First-principles data

| Crystal | Symmetry | System | experimental value | Theory | Remark | Result |
|---|---|---|---|---|---|---|
| orthorhombic CeNiAlGa3 | Cmcm | on the lattice of CeNiAlSi3 | - | optB88-vdW+SOC | - | density of electronic states g(E) within roughly 0.4 eV on either side of the Fermi level 1.213 states/eV per atom |
| Ag2CO3 | P21/m | - | - | PBEsol | - | electron effective mass m* 0.78 m0 |
| Rb2SnPbAsBi | P3m1 | P3m1 order with 50% unlike pairs | - | r2SCAN | - | energy difference ΔE with respect to the P3m1 arrangement having 0% dissimilar-atom pairs 4.018 meV per atom |
| monoclinic C2H5N3O3 | Cc | at 1 GPa | C2H5N3O3 (Cc) at ambient pressure: volume 8.42 Å³/atom (77 K, diffraction) | rVV10 | - | average volume per atom 8 Å^3/atom |
| tetragonal MnPt2Sb | I4/mmm | - | - | optB88-vdW | - | net magnetization 1.0 Bohr magnetons per atom |
| monoclinic Zr3TiSe2Te6 | P2/m | - | - | mBEEF | doubtful: it includes the strain energy of another functional's geometry | formation energy -1.0 eV per atom |
| monoclinic SrCaIr2O6 | C2/m | - | - | r2SCAN | - | bulk elastic modulus 174 GPa |
| rhombohedral TaMo2N3 | R32 | - | - | PBEsol | - | C33 781.0 GPa; C44 164.4 GPa; Poisson's ratio (Voigt–Reuss–Hill average) 0.270; longitudinal wave speed c_L in a polycrystal 7.515 km/s; transverse wave speed c_T in a polycrystalline solid 4.218 km/s; Debye temperature from elastic wave velocities 645.4 K |